Computed values

ordered W₀.₂₅Mo₀.₇₅S₂ (space group Pmm2, No. 25), biaxially strained by -1% in the (010) plane
functional: rev-vdW-DF2
computed band gap: 0.88 eV

β-Ga₂O₃ (space group C2/m, No. 12), shear strain of +3.38% between the [001] and [010] directions
functional: PBEsol+D3(BJ)
computed band gap: 2.21 eV
measured: unstrained Ga2O3 (monoclinic, C2/m): band gap = 4.9 eV

CdInAlO₄ (space group Imma, No. 74)
functional: PBE
computed band gap: 1.45 eV

ordered Sn₀.₁₂₅Si₀.₈₇₅ (space group P4̄3m, No. 215)
functional: GW (G0W0@PBE)
computed band gap: 0.63 eV

Hf₂Nb₃ (space group Fmmm, No. 69), biaxially strained by -0.75% in the (100) plane
functional: MS2
computed band gap: 0.00 eV

ZrPCl (space group P-4m2)
functional: HSE06
computed band gap: 1.30 eV

PbCaSb₄O₁₂ (space group P3̄1m, No. 162), +2% [11̄00] uniaxial strain
functional: vdW-DF-cx
computed band gap: 2.37 eV

Mo₂SSeTe₂ (space group P3m1, No. 156), +2% biaxial strain parallel to (0001), zero out-of-plane strain
functional: PBE0
remark: doubtful
computed band gap: 0.92 eV

Y2Bi2Se3Te3 (space group Cm), -4.5% biaxial strain in the (100) plane
functional: LDA
computed band gap: 0.90 eV

CsRbCa₂I₆ (space group P4/mmm, No. 123), lattice parameters set to CsRbPb₂I₆ values
functional: PBEsol
computed band gap: 3.44 eV

Ag₂CuClBr₂ (space group P3m1, No. 156)
functional: HSE06
computed band gap: 1.70 eV

ScAlO₃ (space group R32, No. 155), biaxially strained by +2% in the (0001) plane
functional: PBEsol
computed band gap: 3.96 eV

Mn2OSe (space group R-3m), at 15 GPa
functional: PBEsol
computed band gap: 0.00 eV

PbSe, sheet, -1% uniaxial strain in its plane, at right angles to a shortest lattice vector
functional: revPBE
computed band gap: 1.15 eV

Ge2SSe (space group Pmn21), +1.2% biaxial strain in the (010) plane
functional: GW (G0W0@PBE)
computed band gap: 1.41 eV
measured: unstrained Ge2SSe (alloy, Pnma): band gap = 1.28 eV (optical absorption)

BiTe (space group Fm-3m)
functional: LAK
computed band gap: 0.00 eV